Simulation summary

According to PET-MAD-S 1.6+D3(BJ) (machine-learned potential), InAl4Sb4As (Cm) has a mean atomic volume of 28.5 Å3/atom.
At the DFT-PBEsol level, NbRbS3 (#38) shows a mean atomic volume of 23.5 Å3/atom.
According to DFT-r2SCAN, Ga4Al3P4As3 (R3m) has a mean atomic volume of 21.4 Å3/atom.
At the HSE12 level, Cd3Hg2Se5 (I-4m2) shows a mean atomic volume of 29.0 Å3/atom.
According to DFT-PBEsol, LiTeF6 (#225) has a mean atomic volume of 16.0 Å3/atom.
According to SOGGA, SrRuIrGa2 (I-4m2) has a mean atomic volume of 18.5 Å3/atom.
According to PET-OMAD-S (machine-learned potential), magnesium germanium nitride (MgGeN2) (#166) has a mean atomic volume of 9.5 Å3/atom.
At the DFT-r2SCAN level, CoRuLaAs2 (#119) shows a mean atomic volume of 18.4 Å3/atom.
According to PET-MAD-S 1.6 (machine-learned potential), RaAuSeF (P4/nmm) (-1.5% biaxial strain in the (110) plane) has a mean atomic volume of 24.1 Å3/atom.
According to DFT-HSE06, In3AlGa2P5Bi (#8) has a mean atomic volume of 24.7 Å3/atom.
According to DFT-PBEsol, AgTi2B2 (#65) has a mean atomic volume of 11.6 Å3/atom.
Experimentally, unstrained Sn (Fd-3m) has a volume of 34.19 Å³/atom (diffraction). According to DFT (LDA), α-Sn (Fd-3m) (-0.5% biaxial strain in the (110) plane) has a mean atomic volume of 34.1 Å3/atom.